At the r2SCAN meta-GGA level, Ba2ScZn3Sn4 in P-4m2 shows an average volume of barium atoms by Bader partitioning of 28.3 Å3, an average volume of scandium atoms by Bader partitioning of 14.3 Å3, an average volume of zinc atoms by Bader partitioning of 20.5 Å3 and an average volume of tin atoms by Bader partitioning of 34.1 Å3.
At the r2SCAN meta-GGA level, the 121Sb Mössbauer spectrum of Cu2SbSe4 in P-42m, No. 111 shows a Sb Mössbauer isomer shift with respect to InSb of -0.57 mm/s, a Mössbauer quadrupole coupling of antimony of 0.62 mm/s, a zz component of the Sb electric-field-gradient tensor in its principal axis system of -1.41 ×10²¹ V/m² and a ηQ(Sb) of 0.00.
According to r2SCAN meta-GGA, Sc2Ti2Ge2N in I4/mmm, No. 139 has a net magnetic moment μ of 0.0 μB/atom.
At the r2SCAN meta-GGA level, La5CuS8 in I-4, No. 82 shows a first-neighbor distance r(Cu–S) of 2.70 Å and a first-neighbor distance r(La–S) of 2.85 Å.
According to r2SCAN meta-GGA, In3PaF8 in Pm-3m, No. 221 has a first-neighbor distance r(Pa–F) of 2.22 Å and a first-neighbor distance r(In–F) of 2.80 Å.
At the r2SCAN meta-GGA level, Sc6Ni5Ir in Cmmm, No. 65 shows a volume-normalized absorption cross section of a small nanosphere in water (400–700 nm) of 20 μm²/μm³ and a volume-normalized absorption cross section of a small nanosphere in water (700–1350 nm) of 8.5 μm²/μm³.
At the HSE06 hybrid DFT level, rocksalt KBr in Fm-3m, No. 225 shows a calculated Eg^dir of 5.68 eV, a calculated band gap including spin-orbit coupling of 5.51 eV and a calculated direct band gap with SOC of 5.51 eV. When KBr (Fm-3m) is measured, the band gap is 7.4 eV and the band gap is 7.4 eV.
At the r2SCAN meta-GGA level, Ti4Nb2In3 in C2/m, No. 12 shows an average volume of titanium atoms by Bader partitioning of 14.6 Å3, an average volume of niobium atoms by Bader partitioning of 19.5 Å3 and an average volume of indium atoms by Bader partitioning of 24.2 Å3.